First-principles data

compound & space group & system & observed & method & remark & result \\
\hline
YPt3Ge & P4mm & - & - & rev-vdW-DF2 & - & formation energy -0.87 eV per atom \\
wolframite-type InNbO4 & - & - & volume = 11.96 Å³/atom (diffraction) & r2SCAN & - & volume 12.1 Å³ per atom \\
InGa2AlSb4 & P3m1 & - & - & LDA & doubtful: it includes the strain energy of another functional's geometry & formation energy -0.11 eV per atom \\
1T-TaS2 & - & -1.2% isotropic strain within the (0001) plane & unstrained TaS2 (2H, P63/mmc): highest zone-centre phonon = 400 cm⁻¹ (Raman spectroscopy) & rVV10 & without LO-TO splitting & highest zone-center phonon 363 cm⁻¹ \\
SrYGa4 & I-4m2 & - & - & HSE06 & - & volume 23.0 Å³ per atom \\
ordered Sc0.5In0.5N & P4mm & - & - & PBEsol & - & elastic constant C13 129.8 GPa; elastic constant C33 314.1 GPa; elastic constant C44 133.4 GPa; Poisson's ratio (Hill average) 0.241; longitudinal speed of sound in a polycrystal 7.372 km/s; transverse speed of sound in a polycrystal 4.306 km/s \\
Ba2MgS2I2 & I4/mmm & - & - & PBEsol+D3(BJ) & - & volume 29.5 Å³ per atom \\
BN & Fmm2 & - & - & GFN1-xTB (tight binding) & - & lowest optical phonon at the zone centre (negative if imaginary) 635.2 cm⁻¹ \\